Computed values

B27 BFe | revTPSS | lattice constant a: 5.332 Å | lattice constant b: 2.926 Å | lattice constant c: 3.961 Å [observed: a = 5.505 Å (powder XRD, on the paper's own axes)]
Ni2HfGa in Fm-3m | DFT-PBEsol | lattice constant a: 6.001 Å [observed: a = 6.045 Å (diffraction)]
HoIr in Pm$\bar{3}$m | DFT-r2SCAN | lattice constant a: 3.390 Å [observed: a = 3.383 Å (CsCl type)]
L12 HfRh$_{3}$ | rVV10 | lattice constant a: 3.976 Å [observed: a = 3.916 Å (Cu3Au type)]
CePt$_{2}$ in Fd$\bar{3}$m | DFT-PBE | lattice constant a: 7.767 Å [observed: a = 7.73 Å (MgCu2 type (C15), X-ray diffraction)]
B$_{6}$Ce in Pm$\bar{3}$m | PBE0 | lattice constant a: 4.125 Å [observed: a = 4.14 Å (CaB6 type (D21))]
Mn2ZnAs2 in P-3m1 | vdW-DF2 (remark: it relaxed far from the starting structure) | lattice constant a: 4.087 Å | lattice constant c: 9.579 Å [observed: a = 4.099, c = 6.572 Å (diffraction)]
C15 Bi$_{2}$Rb | vdW-DF-cx | lattice constant a: 9.508 Å [observed: a = 9.609 Å (C15)]
EuTiO3 in Pm-3m | rev-vdW-DF2 | lattice constant a: 3.901 Å [observed: a = 3.897 Å (perovskite, cubic or pseudocubic cell)]
long-period superstructure epsilon-Cu$_{3}$Sn | B3LYP | lattice constant a: 5.500 Å | lattice constant b: 49.972 Å | lattice constant c: 4.439 Å [observed: a = 5.521, b = 47.781, c = 4.334 Å (293 K, diffraction, on the paper's own axes)]
AlClO in Pmmn | DFT-PBE | lattice constant a: 3.171 Å | lattice constant c: 8.910 Å [observed: a = 3.61, b = 3.62, c = 7.67 Å (diffraction, on the paper's own axes)]
TmAu2 in I4/mmm | DFT-PBEsol | lattice constant a: 3.635 Å | lattice constant c: 8.849 Å [observed: a = 3.648, c = 8.9 Å (MoSi2 type)]
Tb4GaSbS9 in Aea2 | BLYP | lattice constant a: 13.823 Å | lattice constant b: 14.320 Å | lattice constant c: 14.633 Å [observed: a = 13.53, b = 13.85, c = 14.05 Å (293 K, diffraction, on the paper's own axes)]
Al$_{4}$W in Cm | DFT-PBE | lattice constant a: 5.279 Å | lattice constant b: 17.816 Å | lattice constant c: 5.242 Å | cell angle β: 100.03 degrees
AuSc in Pm$\bar{3}$m | B3LYP | lattice constant a: 3.431 Å [observed: a = 3.37 Å (CsCl type, 298 K)]
orthorhombic FeGdO3 | r2SCAN0 | lattice constant a: 5.579 Å | lattice constant b: 7.643 Å | lattice constant c: 5.329 Å [observed: a = 5.596, b = 7.656, c = 5.335 Å (powder XRD, on the paper's own axes)]